We ran HSE06@PBE on Hf2GeSiO8 in Cmm2, orthorhombic and found that its computed band gap is 4.69 eV. We ran HSE06@PBE on ordered In0.5Ga0.5N in Cm, monoclinic (under uniaxial strain of +1.5% in the [100] direction) and found that its computed band gap is 1.22 eV. When In0.5Ga0.5N (alloy, wurtzite, P63mc) is measured, the band gap is 1.75 eV (film, 295 K, optical absorption). When Cs2S in P63/mmc, hexagonal is calculated with PBE+D3, the computed band gap is 2.03 eV. We ran DFT-HSE06 on Zn2GaAl3O8 in R-3m (on the lattice of Zn2InAl3O8) and found that its computed band gap is 4.90 eV. When TlPbCl2Br in Pmma, orthorhombic (pressure: 3 GPa) is calculated with DFT (LDA), the computed band gap is 1.06 eV. We ran PBE+D3(BJ) on ordered MoS0.25Se1.75 in P3m1, trigonal (biaxially strained by -3.6% in the (0001) plane) and found that its computed band gap is 0.67 eV. When CdZnSc4O8 in F-43m (at 20 GPa) is calculated with PBEsol0, the computed band gap is 5.79 eV. We ran DFT-r2SCAN on CsTiF3 in Pm-3m, cubic and found that its computed band gap is 0.00 eV.